Compound & Symmetry & Case & Functional & Remark & Result & measured \\
\hline
ordered ZrSn$_{0.125}$Si$_{0.875}$ & P$\bar{1}$ & compare: mixture & PBEsol & - & V$_{PBEsol}$ 17.92 Å³ per atom; energy of formation ΔE$_f$ (GGA-PBEsol) -0.932 eV/atom & - \\
MgHg2Te3 & P3m1 & - & r2SCAN+rVV10 & - & compression modulus 41 GPa & - \\
Zr$_2$MgN$_3$ (203) surface & Pnma & - & r2SCAN & - & E$_{vac}$ − E$_F$ 2.24 eV & - \\
CuCrAs2S6 & P21/c & - & HSE06 & - & calculated min. direct gap 1.95 eV & - \\
Pt$_2$Ge$_3$ & Pnma & - & r2SCAN & - & net spin moment 0.00 μ_B/atom & - \\
HgCdTe2 & I-42d & - & HSE06 & - & calculated min. direct gap 0.69 eV; calculated energy gap including spin-orbit interaction 0.39 eV & - \\
pyrochlore thallium iridate (111) surface & - & - & r2SCAN & - & specific surface energy 1.22 J/m^2 & - \\
VNa$_2$F$_5$ (001) surface & P2$_1$/c & - & r2SCAN+rVV10 & - & χ (semilocal DFT) 2.76 eV; semilocal ionisation potential IP = E$_{vac}$ − E$_V$ 4.02 eV & - \\
As$_2$S$_3$ (diarsenic trisulfide) & Pnma & - & HSE06+D3 & - & calculated min. direct gap 1.88 eV; calculated energy gap including spin-orbit interaction 1.77 eV; ρ 4.02 g/cm^3; energy relative to the most stable decomposition products 36 meV atom⁻¹ & As2S3 (monoclinic, P21/c): density 3.46 g/cm³ (298 K); As2S3 (phase not stated): smallest direct gap 2.9 eV (single crystal, 10 K, strong direct-transition edge, optical absorption), band gap 2.6 eV \\
double perovskite barium calcium tungsten oxide & Fm$\bar{3}$m & - & PBE0 & - & net spin moment 0.00 μ_B/atom & - \\
Sn$_4$Ac$_2$Sr$_3$ & P2$_1$/c & - & r2SCAN+rVV10 & - & elastic shear modulus 28 GPa; modulus of elasticity in tension 68 GPa & - \\
Ta$_{63}$SbN$_{64}$ & Fm$\bar{3}$m & - & r2SCAN & - & net spin moment 0.00 μ_B/atom & - \\
SrGa$_2$ (strontium digallide) & P6/mmm & (11$\bar{2}$2) surface plane & r2SCAN & - & E$_{vac}$ − E$_F$ 3.42 eV & - \\
cubic antiperovskite AuCa$_3$N & - & - & r2SCAN & - & average volume per atom 22.2 Å³ per atom & volume 22.42 Å³/atom (diffraction) \\
AlRh$_3$Mg$_2$ & Cmmm & - & r2SCAN & - & ρ 7.52 g/cm^3; energy relative to the most stable decomposition products 2 meV atom⁻¹; cohesive energy per atom 4.64 eV/atom; DOS(E$_F$) 0.35 per eV per atom & - \\
γ-Cu$_3$SbS$_3$ & - & - & HSE06 & - & calculated electronic band gap 1.99 eV & Cu3SbS3 (phase not stated): band gap 1.83 eV (approximate value) \\
SrTa2O6 & Pm-3 & - & r2SCAN+rVV10 & - & net spin moment 0.00 μ_B/atom & - \\
Ga$_3$Co$_2$Sr (100) surface & Cmcm & - & RPBE & relaxed again to a c axis 7% longer than its try's & RPBE ΔE$_{ads}$(*N) -0.09 eV & - \\
AgZnPO4 & P63 & - & r2SCAN & - & ρ 4.84 g/cm^3; energy relative to the most stable decomposition products 29 meV atom⁻¹; cohesive energy per atom 4.48 eV/atom & - \\
Cs2Gd2Sb2Se9 & C2/m & (100) surface & r2SCAN & - & non-dissociative H$_2$ adsorption energy with the r2SCAN functional -0.10 eV & - \\
CuMg2GaSe4 & I-42m & - & DD-RSH-CAM with spin-orbit coupling & - & calculated E$_g$^dir − E$_g$ (DD-RSH-CAM) 0.00 eV & - \\
W$_5$Nb$_3$ & Im$\bar{3}$m & - & r2SCAN & - & average volume per atom 16.5 Å³ per atom & - \\
Ga$_2$V$_4$CN & P$\bar{3}$m1 & - & r2SCAN & - & net spin moment 0.00 μ_B/atom & - \\
FeCaBaN$_2$ & C2/m & - & HSE06 & - & calculated electronic band gap 1.70 eV & - \\